Calculated properties

Q: What does r²SCAN+rVV10 give for CsLiS4W [I-4, tetragonal]?
A: The average volume per atom is 31 Å³/atom.

Q: What does r²SCAN+rVV10 give for HfIN [R-3m, rhombohedral]?
A: The computed band gap Eg is 1.2 eV.

Q: What does HSEsol give for ordered In0.5Al0.5P [Cm, monoclinic]?
A: The computed smallest direct gap is 2.49 eV, the density is 3.77 g/cm^3 and the E_hull (compound itself excluded from the hull) is 6 meV per atom.
As measured, In0.5Al0.5P (zincblende random alloy, F-43m) has a smallest direct gap of 2.6 eV (film, low-temperature optical absorption).

Q: What does r²SCAN+rVV10 give for K2O4Ru [Pnma, orthorhombic]?
A: The net spin moment is 0.0 μB/atom.

Task: estimate the r²SCAN+U result for Cr2NbO6 [C2/m, monoclinic].
Answer: density 5.20 g/cm^3 and E_hull (compound itself excluded from the hull) 21 meV per atom

Task: estimate the PBE result for La2CeNiO6 [P4/mmm].
Answer: net spin moment 0.1 μB/atom

Task: estimate the r²SCAN result for Cu2Ge2La [I4/mmm, tetragonal].
Answer: density 7.55 g/cm^3, E_hull (compound itself excluded from the hull) -58 meV per atom, E_coh per atom 4.50 eV atom⁻¹ and electronic DOS g(EF) 0.29 per eV per atom

Q: What does the learned potential PET-MAD, at its own relaxed structure and not DFT's give for K4Cu4O5 [I4/mmm]?
A: The volume after relaxation with a machine-learning potential only is 18.41 Å³/atom, the formation energy E_f from a purely MLIP-based relaxation is -0.980 eV atom⁻¹ and the energy above hull after MLIP-only relaxation is 144 meV per atom.

Task: estimate the r²SCAN+rVV10 result for Cl6RuTl2 [I4/mmm, tetragonal].
Answer: density 5.31 g/cm^3, E_hull (compound itself excluded from the hull) -48 meV per atom and E_coh per atom 3.21 eV atom⁻¹

Q: What does HSE06 give for CrO6TaV2 [R3, rhombohedral]?
A: The enthalpy of formation is -2.6 eV atom⁻¹.

Q: What does HSE06 give for Fe3O6Ti [P1, triclinic]?
A: The Heyd–Scuseria–Ernzerhof (HSE06) energy gap Eg is 1.41 eV.

Task: estimate the a test of r²SCAN+U's magnetic order (no splitting calculated) result for beta-Ni2O7P2.
Answer: mean AM spin splitting at the HSE06 level 0.000 eV